DFT results

GGA-PBEsol run on Sn2TiSiO8 in Cmm2 finished: lowest optical phonon at the zone centre (negative if imaginary) = 130.4 cm⁻¹, mean electronic relative permittivity = 5.008, long-wavelength refractive index (mean over directions) = 2.238
revPBE run on HgSiBi2 in P3m1, at 3 GPa finished: density of states within about 0.2 eV of the Fermi level = 0.497 states/eV per atom
GGA-PBEsol run on monoclinic ordered Ga0.5Al0.5As in Cm, uniaxial strain ε = +1.6% along [100] finished: volume = 23 Å³/atom
PBE+D3(BJ) run on CuI in P4/nmm, -1% uniaxial strain along [110] finished: lattice constant a = 4.033 Å, lattice constant c = 6.256 Å, density = 6.217 g/cm³, mean distance to the nearest neighbour = 2.660 Å, shortest distance from I to its first shell of neighbours = 2.660 Å, longest distance from I to its first shell of neighbours = 2.660 Å; vs experiment: unstrained CuI (F-43m): density 5.63 g/cm³ (298 K)
GGA-PBE run on VCo8Ni3Ga4 in R-3m finished: largest spin moment on one atom = 1.260 μB
LDA (VWN) run on tetragonal LaYSc2O6 (lanthanum yttrium scandium oxide) in P4/mmm finished: theoretical smallest direct gap = 2.524 eV
r²SCAN run on hexagonal InGa2N3 (indium gallium nitride) in P63mc, uniaxial strain ε = +2% along [11-20] finished: volume = 13 Å³/atom
GGA-PBE run on rhombohedral Ti2CSi in R-3m, at p = 2 GPa finished: lattice constant a = 3.042 Å, lattice constant c = 19.42 Å, density = 4.347 g/cm³, mean distance to the nearest neighbour = 2.261 Å, mean distance from the Ti site to its 3 nearest neighbours = 2.112 Å
GGA-PBE run on trigonal CdHg2SeTe2 in P3m1 finished: energy of formation = -0.3 eV/atom
GGA-PBE run on NbMoN2 in P-3m1 finished: volume = 10 Å³/atom
r²SCAN run on Zn2SSe in P3m1, +2.25% biaxial strain in the (0001) plane finished: hole mass (harmonic mean over directions) = 0.386 m_e, energy relative to the unstrained cell = 9.083 meV/atom, mean in-plane stress, positive in tension = 3.106 GPa
r2SCAN+D3(BJ) run on trigonal ordered InSe0.25S0.75 in P-3m1, +1% biaxial strain parallel to (0001) finished: volume = 28 Å³/atom
GGA-PBE run on rock-salt CaSe in Fm-3m, uniaxial strain ε = -0.75% along [110] finished: hole mass (harmonic mean over directions) = 0.405 m_e, energy relative to the unstrained cell = 0.403 meV/atom, uniaxial stress, positive in tension = -0.560 GPa
GGA-PBE run on hexagonal Sc2Mn2N3Cl3 in P-6m2 finished: volume = 16 Å³/atom
SCAN run on monoclinic ordered Sn0.25Ge0.75Te in Cm, -1.2% biaxial strain parallel to (001) finished: theoretical band gap = 0.4 eV
r2SCAN+D3(BJ) run on hexagonal intermetallic LiBaBi in P-62m finished: hole mass (harmonic mean over directions) = 0.205 m_e
GGA-PBEsol run on trigonal YCuTe2 (yttrium copper telluride) in P3m1, -1.2% biaxial strain parallel to (10-10) finished: lowest optical phonon at the zone centre (negative if imaginary) = 71.41 cm⁻¹
PET-MAD-S 1.6 (machine-learned potential) run on CuAlSSe in R3m (remark: without LO-TO splitting) finished: top optical phonon = 518 cm-1
GGA-PBEsol run on MgSO4 in Cmcm, -1.5% biaxial strain in the (001) plane, other dimensions held finished: theoretical band gap = 5.8 eV
LDA run on orthorhombic AgInSeS in I212121 finished: energy of formation = -0.4 eV/atom
LDA run on rhombohedral ordered CdSe0.5Te0.5 in R3m finished: bulk modulus = 50 GPa
GGA-PBE run on tetragonal Ba2VRuO6 (barium vanadium ruthenium oxide) in P4/mmm, +3.6% shear, axes [100] and [001] finished: density of states within about 0.2 eV of the Fermi level = 0.339 states/eV per atom, largest spin moment on one atom = 0.750 μB, energy relative to the unstrained cell = 5.224 meV/atom, shear stress = 3.636 GPa
HSE06@PBE run on trigonal ordered Mg0.25Zn0.75O in P3m1 finished: theoretical band gap = 3.0 eV; vs experiment: Mg0.25Zn0.75O (alloy, P63mc): band gap 3.83 eV (film, optical absorption)
rSCAN run on Mn2FeNi in P4/mmm finished: net moment = 2.6 μB/atom
GGA-PBE run on tetragonal YInAlN3 (yttrium indium aluminum nitride) in I4mm, fixed YInGaN3 cell finished: hole mass (harmonic mean over directions) = 0.252 m_e
GGA-PBEsol run on tetragonal ordered AlP0.5As0.5 in P-4m2, fixed Ga2PAs cell (remark: without LO-TO splitting) finished: top optical phonon = 443 cm-1
PET-OMAD-S (machine-learned potential) run on TiWC in P3m1 finished: lowest optical phonon at the zone centre (negative if imaginary) = 174.4 cm⁻¹
r²SCAN run on YHg in Pm-3m, +2% biaxial strain in the (001) plane, other dimensions held finished: density of states within about 0.2 eV of the Fermi level = 0.760 states/eV per atom, mean Fermi velocity = 4.890 10⁵ m/s, energy relative to the unstrained cell = 9.745 meV/atom, mean in-plane stress, positive in tension = 2.933 GPa
GGA-PBEsol run on hexagonal intermetallic Mn5Ga3 in P63/mcm finished: density of states within about 0.4 eV of the Fermi level = 0.845 states/eV per atom, spin polarisation near the Fermi level = -6.18 %, largest spin moment on one atom = 3.051 μB
revTPSS run on HfMoO5 in I4mm (remark: doubtful: it includes the strain energy of another functional's geometry) finished: energy of formation = -2.4 eV/atom
CHGNet 0.3.0 (machine-learned potential) run on tetragonal intermetallic Ca3Hg2 in P4/mbm, +1.5% equibiaxial strain in (110), other strain components zero finished: energy relative to the unstrained cell = 2.557 meV/atom, mean in-plane stress, positive in tension = 0.797 GPa
GGA-PBEsol run on tetragonal ordered Ga0.6Al0.4As0.6Sb0.4 in I-4m2, at p = 1.5 GPa finished: volume = 25 Å³/atom